{"formula": "Ti3Pt", "sg": "Pm-3n, no. 223", "case": "(111) in-plane biaxial strain of -1%", "xc": "HSE", "remark": "without LO-TO splitting", "top optical phonon [cm⁻¹]": 311}
{"formula": "MgAgInSe3", "sg": "Cm, no. 8", "xc": "MACE-MPA-0 (machine-learned potential)", "remark": "without LO-TO splitting", "top optical phonon [cm⁻¹]": 264}
{"formula": "CaAg2Ge2", "sg": "I4/mmm", "xc": "r²SCAN", "remark": "without LO-TO splitting", "top optical phonon [cm⁻¹]": 258}
{"formula": "Rb4Sr4AsPBi2", "sg": "I4mm, no. 107", "case": "in the Cs4Sr4AsPBi2 lattice", "xc": "MACE-MPA-0+D3(BJ) (machine-learned potential)", "remark": "without LO-TO splitting", "top optical phonon [cm⁻¹]": 170}
{"formula": "Rb3BAs2", "sg": "C2/c, no. 15", "case": "at p = 3 GPa", "xc": "GGA-PBEsol", "remark": "without LO-TO splitting", "top optical phonon [cm⁻¹]": 1016}
{"formula": "Cd4SeTe3", "sg": "Pm, no. 6", "xc": "GGA-PBEsol", "remark": "without LO-TO splitting", "top optical phonon [cm⁻¹]": 175}
{"formula": "diindium pentatelluride (In2Te5)", "sg": "I4/m, no. 87", "case": "(001)-plane biaxial strain: -4.5%, cell clamped out of plane", "xc": "HSE", "remark": "without LO-TO splitting", "top optical phonon [cm⁻¹]": 198}
{"formula": "ZrRhPdAl", "sg": "F-43m, no. 216", "xc": "GGA-PBEsol", "remark": "without LO-TO splitting", "top optical phonon [cm⁻¹]": 256}
{"formula": "Rb2KTcO4", "sg": "I-4, no. 82", "xc": "MACE-MPA-0 (machine-learned potential)", "remark": "without LO-TO splitting", "top optical phonon [cm⁻¹]": 716}
{"formula": "InAlPAs", "sg": "Pmm2, no. 25", "case": "uniaxial [001] strain of -1.5%", "xc": "GGA-PBEsol", "remark": "without LO-TO splitting", "top optical phonon [cm⁻¹]": 404}
{"formula": "Hf2SnSSe5", "sg": "Cm", "xc": "r²SCAN+D3(BJ)", "remark": "without LO-TO splitting", "top optical phonon [cm⁻¹]": 297}
{"formula": "cesium bismuth bromide perovskite", "case": "(0001) in-plane biaxial strain of -1.5%", "xc": "r²SCAN", "remark": "without LO-TO splitting", "top optical phonon [cm⁻¹]": 192, "lab value": "unstrained Cs3Bi2Br9 (trigonal (I), P-3m1): highest zone-centre phonon = 192 cm⁻¹ (powder, 300 K, Raman)"}
{"formula": "ZrNbAs", "sg": "I4/mmm", "case": "+1.6% biaxial strain in the (001) plane", "xc": "HSE", "remark": "without LO-TO splitting", "top optical phonon [cm⁻¹]": 275}
{"formula": "In2Ga3AsP4", "sg": "R3m, no. 160", "xc": "r²SCAN", "remark": "without LO-TO splitting", "top optical phonon [cm⁻¹]": 373}
{"formula": "lead sesquioxide (Pb2O3)", "sg": "P21/c, no. 14", "case": "uniaxial [100] strain of +3%", "xc": "r²SCAN", "remark": "without LO-TO splitting", "top optical phonon [cm⁻¹]": 566}
{"formula": "palladium diarsenide (PdAs2)", "sg": "C2/c, no. 15", "xc": "r²SCAN", "remark": "without LO-TO splitting", "top optical phonon [cm⁻¹]": 267}
{"formula": "Al4N3P", "sg": "Pm, no. 6", "case": "(001) in-plane biaxial strain of +1.5%", "xc": "r²SCAN", "remark": "without LO-TO splitting", "top optical phonon [cm⁻¹]": 715}
{"formula": "Al3PAsSb", "sg": "Cm, no. 8", "xc": "r²SCAN", "remark": "without LO-TO splitting", "top optical phonon [cm⁻¹]": 417}
{"formula": "Mg3ZnSe4", "sg": "R-3m, no. 166", "xc": "PET-MAD-S 1.6 (machine-learned potential)", "remark": "without LO-TO splitting", "top optical phonon [cm⁻¹]": 336}
{"formula": "In4Ga2Sb5As", "sg": "P3m1, no. 156", "xc": "GGA-PBEsol", "remark": "without LO-TO splitting", "top optical phonon [cm⁻¹]": 234}
{"formula": "HfIn2Al", "sg": "I-4m2, no. 119", "xc": "HISS", "remark": "without LO-TO splitting", "top optical phonon [cm⁻¹]": 224}
{"formula": "ScGaN2", "sg": "P3m1", "case": "-4.5% uniaxial strain along [1-100]", "xc": "PET-MAD-S 1.6 (machine-learned potential)", "remark": "without LO-TO splitting", "top optical phonon [cm⁻¹]": 659}
{"formula": "scandium tantalate (ScTaO4)", "sg": "I-4m2, no. 119", "case": "uniaxial [001] strain of -2.25%", "xc": "GGA-PBEsol", "remark": "without LO-TO splitting", "top optical phonon [cm⁻¹]": 686}
{"formula": "Na3AuI2", "sg": "I4/mmm, no. 139", "xc": "r²SCAN", "remark": "without LO-TO splitting", "top optical phonon [cm⁻¹]": 160}
{"formula": "Pb2Zn3S2Se3", "sg": "R3m, no. 160", "xc": "r²SCAN", "remark": "without LO-TO splitting", "top optical phonon [cm⁻¹]": 276}
{"formula": "Ti4Fe", "sg": "I4/m, no. 87", "case": "at p = 6 GPa", "xc": "HSE", "remark": "without LO-TO splitting", "top optical phonon [cm⁻¹]": 323}
{"formula": "AgCuZnGeTe4", "sg": "I-4, no. 82", "case": "(001) in-plane biaxial strain of +0.75%", "xc": "MACE-MPA-0 (machine-learned potential)", "remark": "without LO-TO splitting", "top optical phonon [cm⁻¹]": 190}
{"formula": "Bi2OS2", "sg": "Ibam, no. 72", "case": "[100], [001] shear strain component = +4.5%", "xc": "r²SCAN", "remark": "without LO-TO splitting", "top optical phonon [cm⁻¹]": 448}
{"formula": "matlockite (PbFCl)", "sg": "P4/nmm, no. 129", "xc": "r²SCAN", "remark": "without LO-TO splitting", "top optical phonon [cm⁻¹]": 293}
{"formula": "Mo3Rh2Pt", "sg": "P-6m2", "case": "on the lattice of Mo3Rh2Ni", "xc": "GGA-PBEsol", "remark": "without LO-TO splitting", "top optical phonon [cm⁻¹]": 246}
{"formula": "TiPt5P", "sg": "P4/mmm, no. 123", "case": "[110], [001] shear strain component = +0.75%", "xc": "HSE", "remark": "without LO-TO splitting", "top optical phonon [cm⁻¹]": 353}
{"formula": "EuAgTeF", "sg": "P4/nmm, no. 129", "xc": "GGA-PBEsol", "remark": "without LO-TO splitting", "top optical phonon [cm⁻¹]": 246}